DFT results

Compound	Symmetry	Case	Functional	Remark	Result	experimental value
LuGaO3	P63/mmc	-0.8% biaxial strain in the (11-20) plane	DFT-PBE	-	V/N 12.0 Å³/atom	-
InGa₅As₆	Pmm2, no. 25	sheared by +2.25% between the [001] and [100] axes	HSE06@PBE	-	calculated band-gap energy 0.86 eV	-
WVS₄	-	2D form	DFT (r2SCAN)	-	frequency of the lowest Γ-point optical mode (negative values denote imaginary frequencies) 153.5 1/cm	-
perovskite barium stannate	-	-	DFT-PBE	-	ρ 6.882 g/cm³; mean nearest-neighbour distance 2.266 Å; lattice constant a 4.186 Å; average Ba-site bond length (12 nearest neighbors) 2.960 Å	density = 7.238 g/cm³, a = 4.115 Å (cubic perovskite)
Ba₂STe	R3̄m, no. 166	+1.5% biaxial strain parallel to (0001)	DFT (r2SCAN)	-	lattice constant a 4.822 Å; cell length c 23.12 Å; ρ 4.647 g/cm³; mean nearest-neighbour distance 3.339 Å; shortest S–X distance (X in the first shell) 3.288 Å; largest S–ligand distance in the first coordination shell 3.288 Å	-
Ge₃Si	R3m, no. 160	-2.25% biaxial strain parallel to (0001)	GFN1-xTB (tight binding)	-	frequency of the lowest Γ-point optical mode (negative values denote imaginary frequencies) 54.93 1/cm	-
CuTaO₃	R3̄c, no. 167	-	DFT-PBE	-	Debye temperature derived from elastic moduli 402.4 K	-
rutile germanium dioxide	-	initial symmetry Pnnm	MACE-MPA-0 (machine-learned potential)	-	V/N 9.7 Å³/atom	volume = 9.22 Å³/atom (diffraction)
Pb₂SSe	P4/mmm, no. 123	-	DFT-PBE	-	V/N 28.6 Å³/atom	-
K₂MnNiF₇	Imma, no. 74	-	PBE+U	-	largest atomic spin magnetic moment 3.810 μ_B	-
HfZrTi₂O₈	Pm, no. 6	-	PET-OMat-S (machine-learned potential)	-	V/N 19.0 Å³/atom	-
HfPdTi	Pnma, no. 62	pressurized to 10 GPa	DFT (r2SCAN)	-	calculated band-gap energy 0.00 eV	-
MgZnSi₂O₆	R3, no. 146	-	HSE06@PBE	-	calculated band-gap energy 6.63 eV	-
divanadium carbide (V₂C)	P3̄m1, no. 164	-	DFT-PBEsol	doubtful	ħω_p (directional average) 2.446 eV; free-carrier plasma energy in the c direction 2.527 eV; product of resistivity and electron mean free path along the c direction 22.45 10⁻¹⁶ Ω m²	-
Pb₃Zr₂SnO₉	P4/mmm, no. 123	pressurized to 4 GPa	MS2	doubtful	CBM effective mass 0.27 mₑ	-
MgSn3O4	P4mm	-	TPSS	-	calculated minimum direct band gap 1.893 eV	-
ScB₇N₈	Imm2, no. 44	-	vdW-DF2	doubtful	density of electronic states g(E) within roughly 0.4 eV on either side of the Fermi level 0.084 states/eV per atom	-
Hf₃Si₃N₈	Imm2, no. 44	-	DFT (r2SCAN)	-	lattice constant a 5.706 Å; b lattice parameter 6.168 Å; cell length c 8.841 Å; ρ 7.811 g/cm³; mean nearest-neighbour distance 1.866 Å; shortest Hf–X distance (X in the first shell) 2.031 Å	-
RuCoNiSi6	P3m1	at 4.5 GPa	optB86b-vdW	-	V/N 13.3 Å³/atom	-
Li₂NiIn	F4̄3m, no. 216	-	DFT-PBEsol	-	frequency of the lowest Γ-point optical mode (negative values denote imaginary frequencies) 160.6 1/cm	-
Sn9C	Cm	-	DFT-PBEsol	-	E_form 0.29 eV atom⁻¹	-
BaSrTa2O6	P4/mmm	-	PET-OMat-S (machine-learned potential)	-	elastic modulus C44 50.51 GPa	-
Pt₂NI	P4̄m2, no. 115	-	DFT-PBEsol	-	density of electronic states g(E) within roughly 0.2 eV on either side of the Fermi level 0.451 states/eV per atom; average Fermi velocity 2.634 10⁵ m/s; elastic modulus C11 139.6 GPa; elastic modulus C12 81.12 GPa; elastic modulus C13 132.2 GPa; elastic modulus C33 218.9 GPa	-
Ag₆ZnIn	P4/mmm, no. 123	-2.4% strain applied along the [100] axis	DFT-PBE	-	V/N 18.0 Å³/atom	-